DFT results

compound	space group	system	functional	remark	result	experimental value
triclinic C10H12As2O4	P-1, triclinic	-	rVV10	-	volume 10.7 Å³ per atom	-
monoclinic PtMo2ReSe8	P2/m, monoclinic	-	rev-vdW-DF2	-	density of states within about 0.4 eV of the Fermi level 0.686 states/eV per atom	-
Fe7Co5PtNi	P4mm	at 20 GPa	r²SCAN	-	net moment 2.17 μB per atom	-
tetragonal Pb3BeS4	I-42m, tetragonal	-	PET-OMAD-S (machine-learned potential)	without LO-TO splitting	top optical phonon 420 cm⁻¹	-
orthorhombic HgFe5	Cmmm, orthorhombic	-	PBEsol	-	volume 12.6 Å³ per atom	-
GeSi4C5	P3m1	-	PET-MAD-S 1.6 (machine-learned potential)	-	lowest optical phonon at the zone centre (negative if imaginary) 133.3 cm⁻¹	-
K2Zn3Cd5P2As4	Fmm2	-	r²SCAN	-	hole mass (harmonic mean over directions) 0.246 m_e	-
monoclinic Cu2SiS3	-	at p = 2.5 GPa	HSE06	-	volume 17.3 Å³ per atom	-
orthorhombic AgPSe	Pnma, orthorhombic	(001) plane strained biaxially by -0.8%	r²SCAN	-	density of states within about 0.4 eV of the Fermi level 0.111 states/eV per atom; energy relative to the unstrained cell 0.654 meV/atom; mean in-plane stress, positive in tension -0.559 GPa	-
MgSiO3 post-perovskite	-	-	HSE06	doubtful: it includes the strain energy of another functional's geometry	energy of formation -2.73 eV per atom	MgSiO3 (Pbca): formation enthalpy -3.2037 eV/atom (298 K)
TiIr	Pm-3m	at 12 GPa	r²SCAN	-	reflectance at 589 nm 41.03 %; extinction coefficient at 589 nm 1.903; refractive index at 193 nm 1.067	-
C54 TiGe2	-	-	PET-OMAD-S (machine-learned potential)	-	volume 15.5 Å³ per atom	volume 15.97 Å³/atom (diffraction)
triclinic Ga5NPAs3	P1, triclinic	P1 ordered phase, 40% dissimilar pairs	r²SCAN	-	energy of formation -0.38 eV per atom	-
AlB6N7	R3	-	HSE06+BSE	-	binding energy of the lowest direct exciton 0.936 eV; energy of the lowest bright exciton 4.459 eV; refractive index at 589 nm with excitons 2.087	-
rhombohedral NbSi4C5	R3m, rhombohedral	-	PBEsol	-	energy of formation -0.07 eV per atom	-
trigonal Ti2Hf3Se9Te	P3m1, trigonal	-4.5% [11-20] uniaxial strain, lateral dimensions fixed	r2SCAN+D3(BJ)	doubtful: the average over energy may be far from the value at the Fermi level itself, and can even change the other way	density of states within about 0.4 eV of the Fermi level 0.203 states/eV per atom	-
orthorhombic Ga2Pb2O5	Immm, orthorhombic	-	SevenNet-l3i5 (machine-learned potential)	-	volume 22.3 Å³ per atom	-
tetragonal Sn3CdO4	I4mm, tetragonal	at p = 4 GPa	HSE06+D3	-	calculated band gap 0.65 eV	-
cubic Ir3Co	Pm-3m, cubic	(001) plane strained biaxially by -2.4%	r2SCAN+rVV10	-	density of states within about 0.2 eV of the Fermi level 1.324 states/eV per atom; mean Fermi velocity 4.216 10⁵ m/s; energy relative to the unstrained cell 31.81 meV/atom; mean in-plane stress, positive in tension -16.58 GPa	-
triclinic C3H7PO2	P-1, triclinic	at p = 1 GPa	AK13	-	mean electron mass 4.18 electron masses	-
rhombohedral ordered In0.4Al0.6P	R3m, rhombohedral	-	r²SCAN	-	calculated smallest direct gap 2.286 eV	-
monoclinic TiSi3O8	P2/m, monoclinic	(001) plane strained biaxially by +1.5%	SevenNet-0 (machine-learned potential)	-	volume 8.8 Å³ per atom	-
cubic FeRuZrGe	F-43m, cubic	-	r²SCAN	-	calculated smallest direct gap 0.407 eV	-
trigonal In3PAs2	P-3m1, trigonal	-	HSE06	-	calculated band gap 0.00 eV	In3PAs2 (alloy, F-43m): band gap 0.7 eV (0 K, transmission edge and photoluminescence)
tetragonal ordered Si0.125Ge0.875	P-4m2, tetragonal	+1.5% axial strain in the [001] direction	HSE06	-	calculated smallest direct gap 0.960 eV	-
rhombohedral RhNaS2	R-3m, rhombohedral	-	PET-OMat-S (machine-learned potential)	without LO-TO splitting	top optical phonon 318 cm⁻¹	-
orthorhombic LiSb3O4Br2	Amm2, orthorhombic	(100) plane strained biaxially by -1%	MACE-MPA-0 (machine-learned potential)	-	volume 18.0 Å³ per atom	-
C2N2O6S2	C2/c	-	r2SCAN+D3(BJ)	doubtful	hole mass (harmonic mean over directions) 9.173 m_e	-
Rb3KCu2Sb2	Pm	-3.6% uniaxial strain along [100], other dimensions held	PBEsol	doubtful	hole mass (harmonic mean over directions) 1.652 m_e	-
tetragonal ordered Si0.5Ge0.5	I-4m2, tetragonal	-	WC	-	density of states within about 0.2 eV of the Fermi level 0.363 states/eV per atom; mean Fermi velocity 12.99 10⁵ m/s	-
monoclinic TaAlO4	P2_1/c, monoclinic	-	HSE06	-	calculated band gap 5.18 eV	-
TiAuAg	I4mm	on the lattice of ScAuAg	TM	-	density of states within about 0.2 eV of the Fermi level 0.545 states/eV per atom; mean Fermi velocity 2.888 10⁵ m/s; spin polarisation near the Fermi level 39.69 %; largest spin moment on one atom 0.447 μB	-